| formula | symmetry | case | method | remark | maximum zone-center phonon frequency (no LO-TO splitting) [cm-1] | experiment |
|---|---|---|---|---|---|---|
| hexagonal NbWTe4 | P-6m2, no. 187 | - | rVV10 | without LO-TO splitting | 244 | - |
| SrAl2TiO6 | P4/mmm | - | SevenNet-l3i5 (machine-learned potential) | without LO-TO splitting | 983 | - |
| CdZn2Te3 | P63mc | - | DFT (r2SCAN) | without LO-TO splitting | 196 | - |
| RuTaO4 | Cmmm | - | MACE-MPA-0 (machine-learned potential) | without LO-TO splitting | 641 | - |
| trigonal ordered Sc0.5In0.5N | P3m1, no. 156 | - | DFT (PBE) | without LO-TO splitting | 549 | - |
| tetragonal ordered Si0.5Ge0.25Sn0.25 | P-4m2, no. 115 | - | PET-MAD-S 1.6 (machine-learned potential) | without LO-TO splitting | 377 | - |
| orthorhombic TiWCu6 | Pmm2, no. 25 | - | EAM (force field) | without LO-TO splitting | 287 | - |
| hexagonal WTiS2Se2 | P-6m2, no. 187 | - | GFN1-xTB (tight binding) | without LO-TO splitting | 435 | - |
| cubic cesium lead trifluoride | - | (001)-plane biaxial strain: -1.5% | MACE-MPA-0 (machine-learned potential) | without LO-TO splitting | 181 | - |
| orthorhombic Hf3SnO8 | Immm, no. 71 | - | DFT (r2SCAN) | without LO-TO splitting | 792 | - |
| tetragonal NiCuAl2 | P4/mmm, no. 123 | - | DFT (PBEsol) | without LO-TO splitting | 356 | - |
| cubic gallium(III) arsenide | F-43m, no. 216 | in the unit cell of GaP | PW91 | without LO-TO splitting | 295 | unstrained GaAs (F-43m): highest zone-centre phonon = 268.2 cm⁻¹ (far-infrared ellipsometry) |
| orthorhombic AgAuSe | Cmcm, no. 63 | - | DFT (PBEsol) | without LO-TO splitting | 210 | - |
| monoclinic Pb3Ge5 | Cm, no. 8 | - | PET-OMAD-S (machine-learned potential) | without LO-TO splitting | 245 | - |
| trigonal selenium | - | external pressure of 6 GPa | r2SCAN+D3(BJ) | without LO-TO splitting | 214 | Se (trigonal selenium, P3121) at ambient pressure: highest zone-centre phonon = 237 cm⁻¹ (single crystal, A1, Raman) |
| tetragonal Ga2NP | P-4m2, no. 115 | - | DFT (PBE) | without LO-TO splitting | 478 | - |
| Sn2Ge3Si3 | P3m1 | - | DFT (PBEsol) | without LO-TO splitting | 441 | - |
| hexagonal close-packed aluminum | - | - | DFT (PBEsol) | without LO-TO splitting | 319 | - |
| trigonal GaAl2 | P-3m1, no. 164 | - | PET-MAD-S 1.6 (machine-learned potential) | without LO-TO splitting | 269 | - |
| tantalum ditelluride | - | isolated sheet | MACE-MPA-0 (machine-learned potential) | without LO-TO splitting | 186 | - |
| trigonal In2CrO6 | P-31m, no. 162 | - | MACE-MPA-0+D3(BJ) (machine-learned potential) | without LO-TO splitting | 578 | - |
| cubic ScRh3C | Pm-3m, no. 221 | - | SevenNet-l3i5 (machine-learned potential) | without LO-TO splitting | 339 | - |
| trigonal SnSi5C6 | P3m1, no. 156 | - | GFN1-xTB (tight binding) | without LO-TO splitting | 881 | - |
| MgZnO2 | P-4m2 | -1.5% biaxial strain in the (001) plane | DFT (r2SCAN) | without LO-TO splitting | 555 | - |